PBEsol run on Rh3Mn2P (P-3m1) finished: calculated density = 9.505 g/cc, average distance from each atom to its closest neighbor = 2.543 Å, lattice constant a = 4.185 Å, unit-cell edge length c = 5.179 Å, mean distance d_avg of the 8 nearest atoms from the P site = 2.551 Å
PBEsol run on Ru2Pt2Ni5 (C2/m) finished: mean distance d_avg of the 12 nearest atoms from the Ru site = 2.576 Å
r²SCAN+SOC run on SnCoMnTi (F-43m) (remark: doubtful: the gap is so narrow that the bands may be crossed or inverted) finished: computed smallest valence-to-conduction band gap at the same k-point = 0.303 eV
r²SCAN+D3(BJ) run on Hf2S2SeTe (Cm), at 4 GPa finished: distance from tellurium to the furthest atom in its first coordination sphere = 2.839 Å, volumetric change = -9.459 %
WC run on CoPd5 (Cmmm) finished: total magnetic moment per atom = 0.6 μB/atom
PBEsol run on MgLi2SiS4 (P1) finished: calculated density = 1.964 g/cc, average distance from each atom to its closest neighbor = 2.225 Å, lattice constant a = 6.267 Å, lattice parameter b = 6.353 Å, unit-cell edge length c = 8.437 Å
TASK run on Sn3Si3P8 (Pm) finished: DOS within ~0.4 eV of EF = 0.091 states/eV per atom
PBEsol run on BaSrRu2O6 (Imm2), +0.75% uniaxial strain along [001] finished: total magnetic moment per atom = 0.3 μB/atom
PBEsol run on Ti2HfInN4 (P2/m), [001], [010] shear strain component = +2.25% finished: DOS within ~0.2 eV of EF = 0.464 states/eV per atom, strain energy per atom = 2.469 meV per atom, τ = 3.277 GPa
PBEsol run on Ta4CoCu3Al4 (Amm2), at 20 GPa finished: DOS within ~0.4 eV of EF = 0.686 states/eV per atom
MACE-MPA-0 (machine-learned potential) run on FeCs3O4 (I4/mmm) finished: elastic stiffness c44 = 8.15 GPa, VRH Poisson's ratio = 0.345, polycrystalline longitudinal sound velocity = 2.842 km s⁻¹, transverse sound velocity vt of the polycrystalline aggregate = 1.381 km s⁻¹, Debye characteristic temperature from elastic data = 162.2 K
MACE-MPA-0 (machine-learned potential) run on CdZr3C (Cmcm) finished: formation energy per atom = -0.5 eV/atom
r²SCAN run on NbMnBa2O6 (Fm-3m) (remark: not the ground state) finished: DOS within ~0.2 eV of EF = 0.171 states/eV per atom, near-EF spin polarization = 100 %, maximum spin magnetic moment on a single atom = 3.776 μ_B
PBEsol run on In2C3N6 (C2/m) finished: computed Eg = 1.1 eV
PBEsol run on ZnP2 (R3m) finished: computed Eg = 0.0 eV [expt.: ZnP2 (P43212): band gap = 2.22 eV (roughly, an indirect gap, at 4.2 K, by optical absorption, on a single crystal)]
r²SCAN+SOC run on PtPdCdGe2 (I-4m2) finished: volume per atom = 18 Å³/atom